First-principles data

Ta$_2$O$_5$ (I4/mmm) by LAK → calculated E$_{gap}$ 2.32 eV [observed: Ta2O5 (phase not stated): band gap 4.2 eV (300 K)]
anatase HfO$_2$ by GGA-PBE → ΔE$_f$ -3.62 eV per atom [observed: HfO2 (phase not stated): formation enthalpy -266 kcal/mol (298 K)]
B2 W$_{0.5}$Mo$_{0.5}$ (Pm$\bar{3}$m) by rev-vdW-DF2 → volume per atom 15.8 A^3/atom
PbF$_2$ (Fm$\bar{3}$m), starting from the CaF2 prototype by HSE06@PBE → calculated E$_{gap}$ 5.67 eV [observed: band gap 5.0 eV (CaF2 type, approximate)]
Pb2TiSnO6 (P4/mmm) by GGA-PBE (remark: doubtful: it includes the strain energy of another functional's geometry) → ΔE$_f$ -1.74 eV per atom
TiVSi$_4$ (P2/c), uniaxially strained by -1% along [100] by DFT-LDA → volume per atom 12.8 A^3/atom
ordered Si$_{0.5}$Sn$_{0.5}$ (P6$_3$mc) by MS2 → calculated minimum vertical band gap 0.641 eV
Na2PbO2 (C2/c) by HSE03 → calculated minimum vertical band gap 2.763 eV
ZrSiO$_4$ (Cmmm) by PET-OMAD-S (machine-learned potential) → volume per atom 10.3 A^3/atom [observed: ZrSiO4 (I41/amd): volume 10.94 Å³/atom (diffraction)]
YBaCuFeO$_5$ (P4mm) by PET-OMat-S (machine-learned potential) → volume per atom 13.5 A^3/atom
TaNbP$_2$O$_{10}$ (Pm) by r²SCAN → ΔE$_f$ -2.33 eV per atom
HgZnSeTe (P3m1) by HSE → calculated E$_{gap}$ 0.52 eV
HfTi$_3$Ge$_2$Si$_6$ (P2) by GGA-PBE → electronic density of states near the Fermi level (within about 0.4 eV) 0.364 states/eV per atom
NaNbO$_3$ (R3m), +2.4% (0001) biaxial strain, out-of-plane dimension fixed by MACE-MPA-0 (machine-learned potential) → E(ε) − E(0) 12.55 meV/atom, avg. in-plane stress (+ = tension) 5.936 GPa
SrCdAsF (P4/nmm) by SevenNet-l3i5 (machine-learned potential) → arithmetic mean of the Voigt and Reuss shear moduli 21.53 GPa, isotropic Young's modulus in the Voigt–Reuss–Hill (VRH) scheme 55.57 GPa, c$_{11}$ 92.38 GPa, c$_{12}$ 30.15 GPa, c$_{13}$ 26.44 GPa, c$_{33}$ 58.02 GPa
Cd2SSe (Cm) by SevenNet-0 (machine-learned potential) → volume per atom 28.1 A^3/atom
ordered AlAs$_{0.75}$Sb$_{0.25}$ (Cm) by GGA-PBE → calculated minimum vertical band gap 1.098 eV
ordered Ge$_{0.5}$Sn$_{0.5}$Se$_2$, atomically thin sheet by PBE0@PBE → calculated E$_{gap}$ 1.54 eV
LuYAl2O6 (P4/mmm) by r²SCAN → calculated minimum vertical band gap 4.191 eV
La$_2$CH$_2$ (I$\bar{4}$m2) by mBJ (remark: doubtful) → m$_e$* 1.57 m_0
wurtzite Si$_{0.5}$Ge$_{0.5}$ (P6$_3$mc) by GGA-PBE → calculated minimum vertical band gap 0.471 eV
SnSe, atomically thin sheet by r²SCAN (remark: doubtful: it relaxed to a cell whose proportions differ from the given one's by over 8%; without LO-TO splitting) → highest Γ-point phonon frequency 205 cm-1
NiTlOF3 (P21) by r²SCAN → total magnetic moment per atom 0.00 Bohr magnetons per atom
AgIn2 (R3m), +1.5% uniaxial strain along [11-20] by DFT-LDA → calculated E$_{gap}$ 0.00 eV [observed: unstrained AgIn2 (C16, I4/mcm): band gap 0 eV (a metal, no gap)]